{"compound": "rhombohedral BaCuZnIn", "space_group": "R3m", "method": "r²SCAN", "E_f [eV atom⁻¹]": -0.24}
{"compound": "cristobalite-type aluminium phosphate", "space_group": "I-4", "system": "+1.5% uniaxial strain along [100]", "method": "HSE", "atomic volume [Å3/atom]": 16.3, "measured": "unstrained AlPO4 (P3221): volume 12.88 Å³/atom (298 K, diffraction)"}
{"compound": "CoZn", "space_group": "Pm-3m", "method": "r²SCAN", "remark": "without LO-TO splitting", "maximum zone-center phonon frequency (no LO-TO splitting) [1/cm]": 268}
{"compound": "tetragonal AgMgSn", "space_group": "I4mm", "system": "on the lattice of AgInSn", "method": "GGA-PBEsol", "bulk resistivity × MFP, c direction [10⁻¹⁶ Ω m²]": 10.49}
{"compound": "orthorhombic HfZr2NbN4", "space_group": "Pmmm", "method": "GGA-PBEsol", "elastic-constant Debye temperature T_D [K]": 618.5}
{"compound": "tetragonal FrRb2TaO4", "space_group": "I-42m", "system": "+2% biaxial strain in the (001) plane", "method": "PET-MAD-S 1.6 (machine-learned potential)", "atomic volume [Å3/atom]": 24.3}
{"compound": "NbSnPt2Se8", "space_group": "P2/m", "method": "HSE", "remark": "doubtful: it includes the strain energy of another functional's geometry", "E_f [eV atom⁻¹]": -0.50}
{"compound": "hexagonal Sr2Ag3AuAl6", "space_group": "P-6m2", "method": "MS-PBEl", "atomic volume [Å3/atom]": 20.3}
{"compound": "trigonal MoCu2Au2", "space_group": "P-3m1", "method": "EAM (force field)", "C44 [GPa]": 29.75, "polycrystalline Poisson's ratio ν (Hill average)": 0.395}
{"compound": "cubic HfZn7", "space_group": "Fm-3m", "method": "r²SCAN", "electronic density of states near the Fermi level (within about 0.2 eV) [states/eV per atom]": 0.541}
{"compound": "orthorhombic NbReMo2Se8", "space_group": "Pmm2", "method": "r2SCAN+D3(BJ)", "E_f [eV atom⁻¹]": -0.68}
{"compound": "V3Cu", "space_group": "Cmmm", "method": "GGA-PBEsol", "remark": "without LO-TO splitting", "maximum zone-center phonon frequency (no LO-TO splitting) [1/cm]": 284}
{"compound": "trigonal Li2NaTa3O9", "space_group": "P-3m1", "method": "optB86b-vdW", "remark": "doubtful: it includes the strain energy of another functional's geometry", "E_f [eV atom⁻¹]": -2.78}
{"compound": "tetragonal Na2InGaSe4", "space_group": "I-4", "system": "at 0.5 GPa", "method": "HSE", "atomic volume [Å3/atom]": 28.3}
{"compound": "rhombohedral ZnHg4S2Te3", "space_group": "R3m", "method": "HSE", "computed band gap [eV]": 0.00}
{"compound": "rhombohedral Ba2LaTaO6", "space_group": "R-3", "system": "+2.4% uniaxial strain along [1-100]", "method": "GGA-PBEsol", "atomic volume [Å3/atom]": 15.9}
{"compound": "monoclinic Bi2Ge2O7", "space_group": "C2/m", "system": "on the lattice of Bi2Si2O7", "method": "GGA-PBEsol", "computed band gap [eV]": 1.92}
{"compound": "Ga5N4As", "space_group": "R3m", "method": "r2SCAN+SOC", "electronic density of states near the Fermi level (within about 0.2 eV) [states/eV per atom]": 0.095}
{"compound": "monoclinic Zn2Sn2S3Se", "space_group": "Cm", "method": "vdW-DF3-opt1", "computed band gap [eV]": 0.89}
{"compound": "hexagonal LuIn2GaO6", "space_group": "P-6m2", "method": "PET-OMat-S (machine-learned potential)", "wavenumber of the lowest-lying optical phonon at the Brillouin zone centre (negative if imaginary) [1/cm]": 61.22}
{"compound": "trigonal Ti3C2N", "space_group": "P-3m1", "system": "+0.8% uniaxial strain along [1-100]", "method": "GGA-PBEsol", "atomic volume [Å3/atom]": 9.7}
{"compound": "rhombohedral Ba4As2HBr", "space_group": "R-3m", "system": "+3% biaxial strain in the (0001) plane", "method": "HSE", "computed lowest direct band-gap energy E_dir [eV]": 2.037, "E_strain [meV atom⁻¹]": 8.462, "avg. in-plane stress (+ = tension) [GPa]": 1.160}
{"compound": "ZrNi2Si2", "space_group": "I4/mmm", "system": "+1.5% uniaxial strain along [001]", "method": "PET-OMAD-S (machine-learned potential)", "E_strain [meV atom⁻¹]": 1.251, "uniaxial tensile stress (negative in compression) [GPa]": 1.426}
{"compound": "Sn2Sc2Te5", "space_group": "P-3m1", "method": "r2SCAN+rVV10", "cell length a [angstrom]": 4.282, "c lattice constant [angstrom]": 17.60, "theoretical density [g/cm³]": 5.735, "mean nearest-neighbour distance [angstrom]": 2.996}
{"compound": "rhombohedral Cd2Pb2SnS5", "space_group": "R3m", "method": "GGA-PBEsol", "remark": "without LO-TO splitting", "maximum zone-center phonon frequency (no LO-TO splitting) [1/cm]": 247}
{"compound": "tetragonal gold(III) phosphate", "space_group": "I-4", "method": "PET-MAD-S 1.6 (machine-learned potential)", "wavenumber of the lowest-lying optical phonon at the Brillouin zone centre (negative if imaginary) [1/cm]": 180.4, "average κ_L at room temperature [W/mK]": 24.12, "lattice thermal conductivity perpendicular to the c axis at room temperature [W/mK]": 32.54, "κ_L,c(300 K) [W/mK]": 7.261, "direction-averaged lattice contribution to the thermal conductivity at room temperature with every element isotopically pure [W/mK]": 24.12}
{"compound": "Cu2CdGeS4", "space_group": "I-42m", "method": "DFT-LDA", "m_e* [m_e]": 0.10}
{"compound": "NaBC", "space_group": "P63/mmc", "method": "LAK", "E_f [eV atom⁻¹]": -0.16}
{"compound": "tetragonal AgScTe2", "space_group": "P-4m2", "method": "r²SCAN", "wavenumber of the lowest-lying optical phonon at the Brillouin zone centre (negative if imaginary) [1/cm]": 31.07, "average κ_L at room temperature [W/mK]": 0.838, "lattice thermal conductivity perpendicular to the c axis at room temperature [W/mK]": 0.871, "direction-averaged lattice contribution to the thermal conductivity at room temperature with every element isotopically pure [W/mK]": 0.840}
{"compound": "tetragonal TiMoPd", "space_group": "P4/nmm", "method": "rMS-RPBEl", "E_f [eV atom⁻¹]": -0.44}
{"compound": "tetragonal MnPbAl2", "space_group": "I4/mmm", "method": "PET-OMat-S (machine-learned potential)", "wavenumber of the lowest-lying optical phonon at the Brillouin zone centre (negative if imaginary) [1/cm]": -39.38}
{"compound": "monoclinic HfAu2CuZn2", "space_group": "C2/m", "method": "GGA-PBEsol", "atomic volume [Å3/atom]": 15.9}